Simulation summary

crystal  symmetry  system  theory  remark  result  experiment
CsRbBi2O5  P1  -  GGA-PBEsol  -  low-frequency dielectric constant 14  -
Na2BeGeSe4  I-4  bismuth incorporated on the germanium sublattice (BiGe), 1 in 4  r²SCAN  -  total magnetic moment per cell 1 μB; maximum local spin moment 0.123 μB  -
ScAuCuGa  F-43m  -  EV93  -  density of states within about 0.2 eV of the Fermi energy 0.365 states/eV per atom; mean magnitude of the group velocity on the Fermi surface 6.238 10⁵ m/s  -
Ba3W2O9  R-3m  scandium incorporated on the barium sublattice (ScBa) (site 2 of 2), 1 in 6  r²SCAN  doubtful  total magnetic moment per cell 0.500 μB; maximum local spin moment 0.146 μB  -
B5N2P2As  I-4m2  -  GFN1-xTB (tight binding)  -  Voigt–Reuss–Hill shear modulus 163.4 GPa; VRH-averaged elastic modulus E 389.4 GPa; elastic tensor component C11 453.9 GPa; elastic tensor component C12 47.42 GPa  -
CrB-type ScGa  -  -  r²SCAN  -  volume per atom 20 Å³/atom  volume 19.98 Å³/atom (diffraction)
BeHgS2  R3m  -  MACE-MPA-0 (machine-learned potential)  -  elastic tensor component C44 23.44 GPa; Voigt-Reuss-Hill Poisson ratio ν_VRH 0.326; longitudinal wave speed cL in a polycrystal 4.091 km s⁻¹; transverse sound velocity vt of the polycrystalline aggregate 2.079 km s⁻¹; Debye characteristic temperature from elastic data 254.7 K  -
Sc4SnC2Sb  P-6m2  neutral vacancy on the antimony sublattice (VSb), 32-atom cell  r²SCAN  -  avg. 1NN radial relaxation around the defect (+ outward, − inward) 0.016 Å; maximum change in position of a host atom 0.035 Å  -
Mg3Cd3Se4Te2  P3m1  arsenic incorporated on the tellurium sublattice (AsTe) (next to 4 Cd), 1 in 8  r²SCAN  -  energy of substitution 1.3 eV  -
Hf2ZrIrAu2Al3  Amm2  -  MACE-MPA-0 (machine-learned potential)  -  bulk modulus K 147 GPa  -
VCl3  C2/m  isolated sheet, 1 layer  rVV10  -  density of states within about 0.2 eV of the Fermi energy 0.862 states/eV per atom; spin polarization P close to the Fermi level 100 %; maximum local spin moment 1.778 μB  -
TaMoSi2C4  P3m1  W substituting for Mo, 1 in 4  rev-vdW-DF2  -  density of states within about 0.4 eV of the Fermi energy 0.352 states/eV per atom  -
K2NiO2  -  slab cut parallel to the (110) plane, about 11 Å thick  HSE  -  net magnetic moment μ 0.4 μ_B/atom  -
Ti2ZnN  -  (10-10) film, about 13 Å thick, with Hf for the outermost Ti  r²SCAN  -  density of states within about 0.2 eV of the Fermi energy 0.536 states/eV per atom  -
BaCuBi  P-6m2  neutral vacancy on the bismuth sublattice (VBi), 24-atom cell  r²SCAN  -  avg. 1NN radial relaxation around the defect (+ outward, − inward) 0.116 Å; maximum change in position of a host atom 0.116 Å  -
Pb3SnS2Se2  Cmmm  neutral vacancy on the selenium sublattice (VSe), 32-atom cell, from the pure elements  AM05  -  energy of formation 2.1 eV  -
Ti2FeRh5B2  P4/mbm  neutral vacancy on the titanium sublattice (VTi), 40-atom cell  r²SCAN  -  avg. 1NN radial relaxation around the defect (+ outward, − inward) 0.004 Å; maximum change in position of a host atom 0.090 Å  -
ordered W0.5Mo0.5S0.5Se1.5  P2/m  isolated sheet, 1 layer  rVV10  doubtful  electron affinity (EA) 3.9 eV  -
Cd5ZnS6  P31m  bromine incorporated on the sulfur sublattice (BrS) (site 1 of 3), 1 in 18  GGA-PBEsol  doubtful  energy of substitution 0.9 eV  -
PtGaSi  P4/nmm  (100) surface, 10.2 Å film  r²SCAN  -  surface energy σ 1.2 J m⁻²  -
MgPbSSe  P-6m2  (11-20) surface, 8.0 Å film  GGA-PBEsol  -  surface energy σ 0.3 J m⁻²  -
ordered Hf0.5Zr0.5CoNiIn  P-4m2  -  GGA-PBEsol  -  net magnetic moment μ 0.2 μ_B/atom  -
VNi14Ge  P4/mmm  neutral germanium-on-nickel antisite (Ge_Ni) (site 4 of 5), 32-atom cell  GGA-PBEsol  -  density of states within about 0.4 eV of the Fermi energy 1.393 states/eV per atom; spin polarization P close to the Fermi level -21.36 %; total magnetic moment per cell 5.174 μB; maximum local spin moment 0.484 μB  -
Hf2AlSi2  Immm  (100) surface, 5.7 Å film  PET-OMat-S (machine-learned potential)  -  surface energy σ 1.7 J m⁻²  -
Ag6GeSO8  I41/amd  tellurium incorporated on the silver sublattice (TeAg) (5-fold site), 1 in 12  HSE  doubtful: it includes the strain energy of another functional's geometry  energy of substitution 0.1 eV  -
Rh2PtNi  P4/mmm  lithium incorporated on the nickel sublattice (LiNi), 1 in 8  BEEF-vdW  -  density of states within about 0.4 eV of the Fermi energy 1.388 states/eV per atom; spin polarization P close to the Fermi level -22.22 %; total magnetic moment per cell 12.83 μB; maximum local spin moment 0.817 μB  -
InMnF3  Ama2  -  r²SCAN  not the ground state; doubtful  harmonic average of the effective mass of holes over crystal directions 2.854 m_e  -
FrTl3I4  Cmmm  neutral vacancy on the thallium sublattice (VTl) (site 1 of 2), 32-atom cell  r²SCAN  -  total magnetic moment per cell 1 μB; maximum local spin moment 0.101 μB  -
FePt4Pd  P4/mmm  (110) surface, 5.8 Å film  HSE  -  density of states within about 0.2 eV of the Fermi energy 0.575 states/eV per atom; spin polarization P close to the Fermi level -11.13 %; maximum local spin moment 3.716 μB  -
double perovskite LiLa2MoO6  -  neutral vacancy on the lithium sublattice (VLi), 40-atom cell  HSE  -  avg. 1NN radial relaxation around the defect (+ outward, − inward) 0.119 Å; maximum change in position of a host atom 0.176 Å  -
La2NiO4  Cmce  -  HSE  -  calculated largest energy gap near the Fermi level 2.085 eV; calculated energy gap between occupied and unoccupied states 2.085 eV; maximum local spin moment 1.723 μB  band gap 4.0 eV (charge-transfer gap from optical and X-ray absorption spectra), ordered moment 1.7 μB (for Ni, roughly, by neutron diffraction)
Ti2TaNbN4  I4/mmm  -  r²SCAN  -  unit-cell parameter a 4.332 Å; c lattice constant 8.637 Å; density 8.720 g/cc; average distance from each atom to its closest neighbor 2.152 Å; shortest interatomic distance 2.137 Å  -